Calculated properties

compound, space group, case, method, remark, result, experimental value
GaAl2B2N5, Cm, -, r2SCAN+D3(BJ)-ATM, doubtful, average electron effective mass 0.43 m0, -
Ti6AlGaC2, Fm-3m, -, BEEF-vdW, -, formation energy -0.6 eV atom⁻¹, -
BaCoSiO6, P312, on the lattice of BaIrSiO6, PBEsol+DMFT, -, largest local d moment surviving at long times in the paramagnet 2.780 μ_B; maximum instantaneous local moment of a d shell 3.059 μ_B, -
Sr2PtAgN, P4/mmm, -, r²SCAN, -, V/N 23 Å^3/atom, -
NbFe4Pd, F-43m, -, HSE, -, DOS within ~0.2 eV of E_F 0.596 states/eV per atom; spin polarisation in the vicinity of the Fermi level -33.97 %; highest spin magnetic moment among all atomic sites 3.009 μ_B, -
CoPt2Pd2, I4mm, -, SevenNet-l3i5 (machine-learned potential), -, shear modulus (VRH average) 59.99 GPa; E_VRH 162.8 GPa; elastic constant C11 329.3 GPa; elastic constant C12 91.19 GPa; elastic constant C13 161.9 GPa; elastic constant C33 225.7 GPa, -
ScY2N3, Immm, -, DFT-LDA, doubtful: it includes the strain energy of another functional's geometry, formation energy -2.1 eV atom⁻¹, -
Li2RhIn, F-43m, -, HISS, -, DOS within ~0.2 eV of E_F 0.287 states/eV per atom; ⟨v_F⟩ 9.414 10⁵ m/s, -
Zr6CB5, P4/mmm, -, r2SCAN+rVV10, -, DOS within ~0.4 eV of E_F 0.521 states/eV per atom, -
SrSbBiO6, P312, -1.5% uniaxial strain along [11-20], HSE, -, calculated energy band gap 3.4 eV, -
MgZn4S4Se, R3m, +3% biaxial strain in the (0001) plane, r²SCAN, -, wavenumber of the lowest-lying optical phonon at the Brillouin zone centre (negative if imaginary) 44.48 1/cm; average high-frequency dielectric constant 5.251; long-wavelength refractive index n_∞ averaged over polarisation directions 2.292; optical birefringence (extraordinary minus ordinary) -0.059, -
ZnSnN2, R-3m, -, GGA-PBEsol, -, formation energy 0.2 eV atom⁻¹, -
Ru3RhAl4, Pmmm, -, GGA-PBEsol, -, bulk elastic modulus 218 GPa, -
Ni2AuGa, P4/mmm, +1.2% biaxial strain in the (001) plane, WC, -, V/N 13 Å^3/atom, -
CsRbAlGaS4, C2, -, r²SCAN, -, formation energy -1.4 eV atom⁻¹, -
TiNb2TaC4, Pmm2, -, r²SCAN, -, DOS within ~0.2 eV of E_F 0.331 states/eV per atom, -
LuSc3C2Cl4, Pm, -, r2SCAN+D3(BJ), doubtful, average electron effective mass 0.60 m0, -
B1 SrO, -, -0.8% uniaxial strain along [111], r²SCAN, -, strain energy 0.474 meV per atom; tension-positive uniaxial stress -1.096 GPa, -
AgRh2Si, P4/mmm, -, HSE, doubtful: it includes the strain energy of another functional's geometry, formation energy -0.6 eV atom⁻¹, -
CsNaK2I4, P2/m, -, HISS, -, bulk elastic modulus 12 GPa, -
CaIrGaAl, R3m, -, GGA-PBEsol, -, V/N 20 Å^3/atom, -
Sc3GaAlN5, I4mm, -, r²SCAN, without LO-TO splitting, top zone-centre optical mode 784 1/cm, -
LaFe2Ge2, I4/mmm, -, rev-vdW-DF2, -, wavenumber of the lowest-lying optical phonon at the Brillouin zone centre (negative if imaginary) 117.3 1/cm, -
K2NiF4-type Ba2SnO4, -, -1.6% biaxial strain in the (001) plane, r²SCAN, -, wavenumber of the lowest-lying optical phonon at the Brillouin zone centre (negative if imaginary) 94.82 1/cm; average high-frequency dielectric constant 3.983; long-wavelength refractive index n_∞ averaged over polarisation directions 1.996; optical birefringence (extraordinary minus ordinary) 0.024, -
K4Ca4BiAs3, I4mm, -, r²SCAN, -, average electron effective mass 0.25 m0, -
FePtAl2, P4/mmm, -, HSE, -, DOS within ~0.2 eV of E_F 0.172 states/eV per atom; ⟨v_F⟩ 7.120 10⁵ m/s, -
ZnInAlTe4, I-4, -, PET-MAD-S 1.6 (machine-learned potential), -, V/N 33 Å^3/atom, -
CuZn2AlSe4, I-42m, -, GGA-PBEsol, -, V/N 22 Å^3/atom, -
ordered Al0.5Ga0.5P, Pmn2_1, -, PBEsol+D3(BJ), -, ΔH_mix relative to AlP (P42/mnm) and GaP (P42/mnm) 3.242 meV per atom, -
Al3InSi2O10, Pnn2, on the lattice of Al3GaSi2O10, GGA-PBEsol, -, ε_s 8, -
BeZn2Te3, P3m1, at 0.5 GPa, HSEsol, -, calculated energy band gap 2.6 eV, -
FeSi-type RuGe, -, +0.5% uniaxial strain along [110], B3PW91, doubtful, calculated energy band gap 1.0 eV, "unstrained RuGe (B20 cubic, P213): band gap = 0.15 eV (ceramic, electrical resistivity)"